DFT results

Co16S32TiZn15 (P-4, No. 81) was studied in HSE06 hybrid DFT, where its theoretical band gap equals 1.52 eV.

GeS (P213) was studied in HSE06 hybrid DFT, where its theoretical band gap equals 2.52 eV. Experimentally, GeS (phase not stated) has a band gap of 1.65 eV (direct).

Bi4Cs5LaTe10 (C2/m, No. 12) was studied in HSE06 hybrid DFT, where its theoretical band gap equals 1.69 eV.

CHf2I2 (C2/m, No. 12) (treated as non-magnetic) was studied in r2SCAN+rVV10, where its theoretical band gap equals 0.00 eV.

Within HSE06 hybrid DFT, AsF6K (R-3, No. 148) is found to have a theoretical band gap of 8.15 eV.

Within HSE06 hybrid DFT, chalcopyrite AgAlSe2 (I-42d, No. 122) is found to have a theoretical band gap of 2.32 eV. Measurements on AgAlSe2 (I-42d) find a band gap of 2.7 eV (powder, diffuse reflectance).

GeO2 (Fddd, No. 70) was studied in HSE06 hybrid DFT, where its theoretical band gap equals 5.16 eV. Experiment gives GeO2 (rutile, P42/mnm) a band gap of 4.6 eV.

Within HSE06 hybrid DFT, Nb2O8RbTa (Cmc2_1, No. 36) is found to have a theoretical band gap of 4.29 eV.

Ni9Pt4SiTe25 (P3, No. 143) was studied in r2SCAN meta-GGA, where its theoretical band gap equals 0.00 eV.

kyawthuite (BiO4Sb) (C2/c, No. 15) was studied in DD-r2SCANH with spin-orbit coupling, where its theoretical band gap equals 4.83 eV.

AlBeNaTe3 (C2/c, No. 15) was studied in HSE06 hybrid DFT, where its theoretical band gap equals 2.52 eV.

H3NSe2Zn2 (Pmn2_1, No. 31) was studied in G0W0 with spin-orbit coupling, where its theoretical band gap equals 3.14 eV.

Within HSE06 hybrid DFT, C-type AlO9P3 (Cc, No. 9) is found to have a theoretical band gap of 7.99 eV.

Within r2SCAN meta-GGA, Ge2Ir3Mg (Pnma, No. 62) is found to have a theoretical band gap of 0.00 eV.

AgAlTe4Zn2 (I-4, No. 82) was studied in HSE06+D3, where its theoretical band gap equals 2.04 eV.

Within HSE06 hybrid DFT, RuMo8S15 (Cm) is found to have a theoretical band gap of 1.11 eV.